- Au2CuSn4 (C2/m), at 1 GPa: DFT (PBEsol) lattice constant a 12.65 Å, lattice constant b 4.261 Å, lattice constant c 5.842 Å, density 10.40 g/cm³, mean distance to the nearest neighbour 2.707 Å, mean distance from the Sn site to its first shell of neighbours 3.050 Å
- cubic LiBa4Bi3O12 (#229), under uniaxial strain of +1% in the [111] direction: HSE06 hybrid DFT lattice constant a 8.496 Å, density 7.448 g/cm³, mean distance to the nearest neighbour 2.248 Å, shortest distance from Ba to its first shell of neighbours 2.985 Å, longest distance from Ba to its first shell of neighbours 3.036 Å, mean transverse strain -0.253 %
- Na5AgAs2S8 (Pm), +0.75% uniaxial strain along [010]: r2SCAN meta-GGA lattice constant a 6.805 Å, lattice constant b 8.158 Å, lattice constant c 7.437 Å, density 2.531 g/cm³, mean distance to the nearest neighbour 2.363 Å, shortest distance from Na to its first shell of neighbours 2.683 Å
- triclinic C14H10N4O4 (#2), at a pressure of 0.5 GPa: HSE06+D3 lattice constant a 3.665 Å, lattice constant b 7.466 Å, lattice constant c 12.19 Å, density 1.532 g/cm³, mean distance to the nearest neighbour 1.138 Å, shortest distance from H to its first shell of neighbours 1.050 Å [measured: C14H10N4O4 (P-1): a = 3.684, b = 7.582, c = 12.451 Å (single crystal, 298 K, single-crystal X-ray diffraction, on the paper's own axes)]
- hexagonal Mn5Si3 (#193), (0001) plane strained biaxially by -0.5%: r2SCAN meta-GGA lattice constant a 6.644 Å, lattice constant c 4.543 Å, density 6.864 g/cm³, mean distance to the nearest neighbour 2.280 Å, shortest distance from Mn to its first shell of neighbours 2.271 Å, longest distance from Mn to its first shell of neighbours 2.826 Å [measured: unstrained Mn5Si3 (P63/mcm): density 6.02 g/cm³ (X-ray); unstrained Mn5Si3 (hexagonal, P63/mcm): a = 6.912, c = 4.81 Å]
- orthorhombic Cu2CdSiSe2Te2 (#42): HSE06 hybrid DFT lattice constant a 8.375 Å, lattice constant b 8.498 Å, lattice constant c 11.42 Å, density 5.565 g/cm³, mean distance to the nearest neighbour 2.453 Å, shortest distance from Cu to its first shell of neighbours 2.465 Å
- InGa5AsSb5 (P3m1), +2.4% uniaxial strain along [0001]: r2SCAN meta-GGA lattice constant a 4.319 Å, lattice constant c 21.72 Å, density 5.429 g/cm³, mean distance to the nearest neighbour 2.632 Å, shortest distance from Sb to its first shell of neighbours 2.660 Å, longest distance from Sb to its first shell of neighbours 2.883 Å
- Mg4Zn3O7 (R-3m), -3% biaxial strain in the (0001) plane: r2SCAN meta-GGA lattice constant a 2.904 Å, lattice constant c 52.11 Å, density 5.308 g/cm³, mean distance to the nearest neighbour 2.075 Å, shortest distance from Zn to its first shell of neighbours 2.107 Å, longest distance from Zn to its first shell of neighbours 2.114 Å
- monoclinic VPtSe3Te (#12): rev-vdW-DF2 lattice constant a 11.37 Å, lattice constant b 7.254 Å, lattice constant c 6.449 Å, density 7.627 g/cm³, mean distance to the nearest neighbour 2.554 Å, β of the conventional cell 90.60 °
- trigonal Ba3NbFe2S9 (#164), at a pressure of 1 GPa: r2SCAN meta-GGA lattice constant a 6.750 Å, lattice constant c 8.330 Å, density 4.572 g/cm³, mean distance to the nearest neighbour 2.583 Å, shortest distance from Fe to its first shell of neighbours 2.341 Å, longest distance from Fe to its first shell of neighbours 2.415 Å
- C7H9N (Fdd2): r2SCAN+D3(BJ) lattice constant a 13.58 Å, lattice constant b 14.50 Å, lattice constant c 6.202 Å, density 1.165 g/cm³, mean distance to the nearest neighbour 1.132 Å [measured: a = 13.782, b = 14.805, c = 6.317 Å (120 K, diffraction, on the paper's own axes)]
- Mo5Ag3 (C2/m): r2SCAN meta-GGA lattice constant a 9.830 Å, lattice constant b 4.484 Å, lattice constant c 6.378 Å, density 10.28 g/cm³, mean distance to the nearest neighbour 2.601 Å, β of the conventional cell 112.6 °
- Y5N (R-3m): r2SCAN meta-GGA lattice constant a 3.538 Å, lattice constant c 44.74 Å, density 4.710 g/cm³, mean distance to the nearest neighbour 2.988 Å
- K2Sn2O5 (C2/m): r2SCAN meta-GGA lattice constant a 11.84 Å, lattice constant b 3.907 Å, lattice constant c 7.034 Å, density 4.078 g/cm³, mean distance to the nearest neighbour 2.110 Å, β of the conventional cell 97.88 °
- orthorhombic W2RuCo5 (#38): r2SCAN meta-GGA lattice constant a 4.110 Å, lattice constant b 5.144 Å, lattice constant c 8.912 Å, density 13.46 g/cm³, mean distance to the nearest neighbour 2.500 Å, shortest distance from W to its first shell of neighbours 2.501 Å
- Nb2Mo3Se10 (Cm), -1.2% biaxial strain in the (001) plane: r2SCAN+D3(BJ) lattice constant a 12.79 Å, lattice constant b 3.326 Å, lattice constant c 15.06 Å, density 6.814 g/cm³, mean distance to the nearest neighbour 2.541 Å, shortest distance from Nb to its first shell of neighbours 2.531 Å
- tetragonal Zr2Si (#140): r2SCAN meta-GGA lattice constant a 6.628 Å, lattice constant c 5.298 Å, density 6.008 g/cm³, mean distance to the nearest neighbour 2.768 Å [measured: a = 6.612 Å (tetragonal), density 5.99 g/cm³]
- tetragonal BaIrGe (#129): r2SCAN meta-GGA lattice constant a 4.205 Å, lattice constant c 9.996 Å, density 7.557 g/cm³, mean distance to the nearest neighbour 2.766 Å
- hexagonal La12PdAuIn4 (#189), (0001) plane strained biaxially by -0.75%: r2SCAN meta-GGA lattice constant a 9.025 Å, lattice constant c 8.138 Å, density 7.028 g/cm³, mean distance to the nearest neighbour 3.231 Å, shortest distance from In to its first shell of neighbours 3.393 Å, longest distance from In to its first shell of neighbours 3.733 Å
- monoclinic ordered Sc0.75Al0.25N (#10), (100) plane strained biaxially by +1.5%: r2SCAN meta-GGA lattice constant a 5.382 Å, lattice constant b 3.163 Å, lattice constant c 10.49 Å, density 4.120 g/cm³, mean distance to the nearest neighbour 2.164 Å, shortest distance from N to its first shell of neighbours 2.099 Å
- orthorhombic RuCoAl (#63): DFT (PBEsol) lattice constant a 4.176 Å, lattice constant b 8.473 Å, lattice constant c 4.241 Å, density 8.277 g/cm³, mean distance to the nearest neighbour 2.450 Å
- orthorhombic Pd5Cu (#65), (001) plane strained biaxially by +0.75%: r2SCAN meta-GGA lattice constant a 3.895 Å, lattice constant b 11.72 Å, lattice constant c 3.812 Å, density 11.37 g/cm³, mean distance to the nearest neighbour 2.702 Å, shortest distance from Cu to its first shell of neighbours 2.708 Å